[PBEsol] H6 Na1 Os1 Sc1 in F-43m, cubic: E_form = -0.47 eV atom⁻¹
[r2SCAN] Ba1 Pb2 Sn1 Te4 in P4/mmm, tetragonal (remark: doubtful): average high-frequency dielectric constant = 17.97, orientationally averaged refractive index in the long-wavelength limit = 4.239
[HSE03] CrAlH6 in R-3: mean atomic volume = 8.5 Å3/atom
[CAM-B3LYP] AgIn2PSe2 in I-4m2, -0.5% biaxial strain in the (001) plane: calculated min. direct gap = 3.535 eV
[r2SCAN] Ag1 Cr1 Ni2 in P4/mmm, tetragonal: lowest zone-center optical phonon frequency (negative if imaginary) = 99.97 cm⁻¹
[r2SCAN+rVV10] Ge3 Se1 Sn2 Te4 in R3m, rhombohedral, ε_biax = -2.4% in the (11-20) plane: lowest zone-center optical phonon frequency (negative if imaginary) = 31.78 cm⁻¹
[r2SCAN] KAsF6 in R-3, +3% uniaxial strain along [0001]: lattice parameter a = 7.266 angstrom, cell length c = 7.384 angstrom, ρ = 3.364 g/cm^3, average nearest-neighbour interatomic distance = 1.878 angstrom, minimum first-shell coordination distance d_min of F = 1.741 angstrom, first-shell F bond distance (max.) = 1.741 angstrom; vs expt.: unstrained KAsF6 (R-3): a = 7.348, c = 7.274 Å (291 K, diffraction)
[r2SCAN-L] Ni2Ga2Sn in P-3m1: mean atomic volume = 15.4 Å3/atom